HSE06 run on TaMoVCrC2 in Pm, 1 + 1 superlattice finished: formation energy = -0.18 eV/atom
PBEsol run on Ni₃C in P6₃22, #182 finished: mean density of states in a window of roughly ±0.4 eV centred on E_F = 0.690 states/eV per atom
r2SCAN run on HfZrTiRuN₄ in Pm, #6, 2/2 SL finished: mean atomic volume = 10.7 Å3/atom
PBEsol run on La₂CoNi in P6̄m2, #187, 4/4 SL finished: formation energy = -0.17 eV/atom
r2SCAN run on NbWFe₂Co₈ in P4̄m2, #115, 2/2 SL finished: net magnetization = 1.35 Bohr magnetons per atom
PBEsol run on Rh6FeIr in P-3m1, 2 + 2 superlattice finished: density ρ = 13.39 g/cm³, average nearest-neighbor distance ⟨d_NN⟩ = 2.631 Å, lattice parameter a = 5.372 Å, lattice constant c = 8.591 Å, average nearest-neighbor distance around Ir (CN = 12) = 2.673 Å, average nearest-neighbor distance around Fe (CN = 12) = 2.658 Å
AM05 run on cubic Laves phase NbCr₂ finished: mean density of states in a window of roughly ±0.4 eV centred on E_F = 1.143 states/eV per atom
r2SCAN run on RbZnAs in P6₃/mmc, #194 finished: directional harmonic mean hole mass ⟨1/m_h*⟩⁻¹ = 0.130 mₑ, arithmetic mean of the Voigt and Reuss shear moduli = 25.08 GPa, Young's modulus (Voigt–Reuss–Hill average) = 60.93 GPa, C11 = 100.1 GPa, C12 = 27.65 GPa, C13 = 9.70 GPa
mTASK run on MgZnC in F4̄3m, #216, 1/1 SL finished: electron band mass = 0.09 mₑ
PET-OMat-S (machine-learned potential) run on NiAs-type IrSn finished: mean atomic volume = 19.9 Å3/atom [measured: volume = 19.05 Å³/atom (diffraction)]
SCAN+rVV10 run on CrRh₃Zn₂ in P4/mmm, #123 finished: net magnetization = 0.40 Bohr magnetons per atom
r2SCAN run on LaYMgGa in P4mm, #99 finished: mean atomic volume = 27.0 Å3/atom
PBEsol run on NaCl-type CdTe finished: mean atomic volume = 26.8 Å3/atom [measured: CdTe (F-43m): volume = 34.01 Å³/atom (diffraction)]
r²SCAN+SOC run on ordered Ta₀.₅Nb₀.₅ in R3̄m, #166 finished: mean density of states in a window of roughly ±0.4 eV centred on E_F = 0.875 states/eV per atom
r2SCAN run on Be₄IrAl in F4̄3m, #216 finished: electron band mass = 0.20 mₑ
HSE06 run on BaMgBiH in P4/nmm, #129 finished: formation energy = -0.75 eV/atom
r²SCAN+rVV10 run on Hf₃Zr₃Ru₄Ir₂ in P4/mmm, #123, 1/1 SL finished: mean density of states in a window of roughly ±0.4 eV centred on E_F = 0.538 states/eV per atom
HSE06 run on WN₂ in P6̄m2, #187 finished: computed band gap E_g = 1.65 eV
MACE-MPA-0 (machine-learned potential) run on Hf₃Zr₃FeSe₂ in P31m, #157, 2/2 SL finished: arithmetic mean of the Voigt and Reuss shear moduli = 53.37 GPa, Young's modulus (Voigt–Reuss–Hill average) = 142.8 GPa, isotropic Poisson ratio (VRH) = 0.338, polycrystalline longitudinal elastic wave velocity v_l = 4.700 km/s, transverse sound velocity v_t of the polycrystalline aggregate = 2.327 km/s, Debye temperature from elastic constants = 290.7 K
r2SCAN run on NiTe, sheet finished: computed band gap E_g = 0.00 eV
r²SCAN-L run on tetragonal YC₂ finished: computed band gap E_g = 0.00 eV [measured: band gap = 0 eV (a metal, no gap)]
HSE06 run on BaCdBiH in P4/nmm, #129 finished: computed band gap E_g = 0.41 eV
r2SCAN run on ordered Sn₀.₅Ge₀.₅O₂ in Cmmm, #65, 1/1 SL finished: mean atomic volume = 10.7 Å3/atom
LDA run on rutile NbO₂ in P4₂/mnm, #136 finished: mean atomic volume = 11.7 Å3/atom [measured: NbO2 (I41/a): volume = 11.71 Å³/atom (diffraction)]
LDA run on U₂AsPS₂ in P4/nmm, #129, 2/2 SL finished: computed band gap E_g = 0.00 eV
HSE06 run on V₃Mo₃Si₂ in R3̄, #148, 2/2 SL finished: computed band gap E_g = 0.00 eV
PBEsol run on Ti₂Ni₂SiGe in P2₁/m, #11, 2/2 SL finished: mean density of states in a window of roughly ±0.4 eV centred on E_F = 0.534 states/eV per atom, arithmetic mean of the Voigt and Reuss shear moduli = 102.3 GPa, Young's modulus (Voigt–Reuss–Hill average) = 258.2 GPa, Γ-point frequency of the computational cell's topmost phonon branch = 425.3 cm⁻¹, isotropic Poisson ratio (VRH) = 0.263, polycrystalline longitudinal elastic wave velocity v_l = 6.932 km/s
GW (G0W0 from HSE06) run on KNaNb₂O₆ in P4/mmm, #123, 1/1 SL finished: computed band gap E_g = 3.11 eV
r2SCAN run on PbTe in P63/mmc finished: computed band gap E_g = 0.39 eV [measured: PbTe (phase not stated): band gap = 0.3 eV (300 K, direct, at L point)]
PBEsol run on ordered Pd₃Se₀.₅S₀.₅ in C2/m, #12, 2/2 SL finished: computed band gap E_g = 0.00 eV
PET-MAD-S 1.6 (machine-learned potential) run on BaPtInGe₂ in I4mm, #107 finished: C44 = 37.47 GPa, Γ-point frequency of the computational cell's topmost phonon branch = 189.2 cm⁻¹, isotropic Poisson ratio (VRH) = 0.307, polycrystalline longitudinal elastic wave velocity v_l = 3.807 km/s, transverse sound velocity v_t of the polycrystalline aggregate = 2.009 km/s, Debye temperature from elastic constants = 233.6 K
r2SCAN run on Bi₂TaNbO₈ in P2, #3, 1/1 SL finished: average nearest-neighbor distance around Ta (CN = 6) = 2.013 Å, average nearest-neighbor distance around Nb (CN = 6) = 2.017 Å